Calculated properties

At the PET-OMAD-S (machine-learned potential) level, trigonal Sn3SeTe2 in No. 164 (-2.25% biaxial strain in the (0001) plane) shows an energy relative to the unstrained structure of 4.505 meV atom⁻¹ and an average in-plane normal stress (+ tensile, − compressive) of -1.067 GPa. At the DFT (PBEsol) level, CuAuZn2Ge2 in R3m shows a density of states within about 0.2 eV of the Fermi energy of 0.307 states/eV per atom. According to DFT (r2SCAN), tetragonal erbium tantalate (ErTaO4) in No. 119 has a density of states within about 0.2 eV of the Fermi energy of 0.880 states/eV per atom, a spin polarization near the Fermi level of -100 % and a maximum site-projected spin moment of 2.902 μB. At the DFT (PBE) level, trigonal Ta2W3MoN6 in No. 156 (+3% biaxial strain in the (11-20) plane) shows an εzz (z normal to the (11-20) plane) of -3.525 %. According to DFT (PBEsol), InVC2 in P63mc has an a of 3.395 Å, a c of 11.02 Å, a ρ_calc of 5.732 g/cc and a mean NN distance of 1.947 Å. According to DFT (LDA), GaAl2As3 in Imm2 (at 4.5 GPa) has a mean atomic volume of 21.2 Å^3/atom. At the DFT (PBE) level, PbNb2O6 in R3 (+1% biaxial strain in the (0001) plane) shows a mean atomic volume of 14.6 Å^3/atom. Measurements on unstrained PbNb2O6 (R3m) find a volume of 13.62 Å³/atom (diffraction). At the PET-OMat-S (machine-learned potential) level, tetragonal Sr2MnO4 in No. 139 (+1% uniaxial strain along [110]) shows an energy relative to the unstrained structure of 0.719 meV atom⁻¹ and a uniaxial tensile stress (negative in compression) of 1.681 GPa. At the DFT (LDA) level, hexagonal titanium carbide (TiC) in No. 186 (remark: doubtful) shows a density of states within about 0.2 eV of the Fermi energy of 0.130 states/eV per atom. At the r2SCAN+rVV10 level, orthorhombic Na2FeO3 in No. 36 shows a net spin moment of 0.00 μ_B/atom. According to MEAM (force field), Pd5Al3 in Pbam (+3% biaxial strain in the (010) plane) (remark: doubtful: the cell's symmetry or starting geometry may have kept it from a lower structure) has an energy relative to the unstrained structure of 35.99 meV atom⁻¹ and an average in-plane normal stress (+ tensile, − compressive) of 4.552 GPa. At the DFT (PBEsol) level, TaMoN2 in P-3m1 (+0.8% biaxial strain in the (10-10) plane) shows a density of states within about 0.2 eV of the Fermi energy of 0.395 states/eV per atom, a mean Fermi speed of 6.133 10⁵ m/s, an energy relative to the unstrained structure of 2.760 meV atom⁻¹ and an average in-plane normal stress (+ tensile, − compressive) of 5.889 GPa. According to DFT (r2SCAN), Au2CuSn3 in C2/m (-1.2% biaxial strain in the (100) plane) has a distance from gold to the furthest atom in its first coordination sphere of 2.904 Å and an εzz (z normal to the (100) plane) of 1.212 %. At the DFT (PBE) level, trigonal Hf3Mo3C2N4 in No. 156 shows a density of states within about 0.4 eV of the Fermi energy of 0.430 states/eV per atom. According to DFT (PBEsol), Ga4PBi2Sb in I-42m (+3% uniaxial strain along [001]) has an average strain perpendicular to the loading direction of -0.926 %. According to MS2, tetragonal potassium tetrafluoroaurate (KAuF4) in No. 140 has a calculated minimum direct energy gap of 2.975 eV. According to DFT (PBE), rhombohedral Pb4SnS4Se in No. 160 (remark: doubtful: the gap is so narrow that the bands may be inverted) has a conduction-band effective mass of 0.13 m_0. At the DFT (r2SCAN) level, tetragonal Au4NCl in No. 119 shows a mean atomic volume of 18.6 Å^3/atom. According to optB88-vdW, monoclinic ordered CoGe0.25Si0.75 in No. 4 has a ΔEf of -0.35 eV/atom. According to DFT (PBEsol), rhombohedral InGa2AlSe6 in No. 146 (-2% uniaxial strain along [0001]) has an a of 6.607 Å, a c of 17.33 Å, a ρ_calc of 5.742 g/cc, a mean NN distance of 2.545 Å, a minimum distance from Ga to its nearest neighbors of 2.540 Å and a distance from gallium to the furthest atom in its first coordination sphere of 2.665 Å. At the SevenNet-l3i5 (machine-learned potential) level, rhombohedral Bi2RuFeO6 in No. 146 (+1.5% uniaxial strain along [0001]) shows a mean atomic volume of 12.9 Å^3/atom. According to HSE06@PBE, tetragonal AuGaGeSe4 in No. 82 (+2.25% shear strain between [001] and [100]) has a calculated band gap Eg of 1.23 eV. At the DFT (PBE) level, Heusler LiAg2Sn shows a ΔEf of -0.24 eV/atom. According to GFN1-xTB (tight binding), a sheet of WSSe (+3% uniaxial strain in its plane, at right angles to a shortest lattice vector) (remark: without LO-TO splitting) has a highest optical phonon frequency at Γ of 406 cm^-1. According to PET-OMat-S (machine-learned potential), orthorhombic CoPtPdNi in No. 47 has a modulus of rigidity (Hill average) of 85.65 GPa, a polycrystalline Young's modulus (Hill) of 221.0 GPa, a Voigt-Reuss-Hill Poisson ratio ν_VRH of 0.290, a speed of sound (longitudinal, polycrystalline) of 4.706 km s⁻¹, an isotropic aggregate VS of 2.559 km s⁻¹ and an elastic-constant Debye temperature TD of 358.7 K. According to DFT (PBE), monoclinic Ga2Al2P3As in No. 8 has a ΔEf of -0.48 eV/atom. According to DFT (LDA), a two-dimensional (2D) nanosheet of tin monoxide (SnO) has a lowest Γ-point phonon frequency excluding acoustic modes (imaginary reported as negative) of 114.3 cm^-1. According to SevenNet-0+D3(BJ) (machine-learned potential), orthorhombic LaLuAl2O6 in No. 51 (Pmma order with 33% unlike pairs) has an energy difference ΔE with respect to the Imm2 ordered configuration of 6.676 meV atom⁻¹. According to DFT (PBE), tetragonal SRO in No. 140 (+2.4% biaxial strain in the (001) plane, other dimensions held) has a net spin moment of 0.39 μ_B/atom. When unstrained SrRuO3 (perovskite) is measured, the saturation moment per atom is 0.32 μB (approximate, ground state). At the DFT (r2SCAN) level, cubic calcium metavanadate (CaV2O6) in No. 225 shows an a of 7.409 Å, a ρ_calc of 3.887 g/cc and a mean NN distance of 1.937 Å. According to DFT (PBE), a two-dimensional (2D) nanosheet of Sb2OTe2 (+0.75% biaxial strain in its plane) has a mean NN distance of 2.499 Å, a geometric thickness (center to center of the outermost atoms) of 4.089 Å, a minimum distance from Te to its nearest neighbors of 2.787 Å and a distance from tellurium to the furthest atom in its first coordination sphere of 3.084 Å. According to DFT (PBEsol), cubic vanadium carbide (+2% biaxial strain in the (001) plane, other dimensions held) has a density of states within about 0.2 eV of the Fermi energy of 0.576 states/eV per atom, a mean Fermi speed of 4.609 10⁵ m/s, an energy relative to the unstrained structure of 16.78 meV atom⁻¹ and an average in-plane normal stress (+ tensile, − compressive) of 14.91 GPa.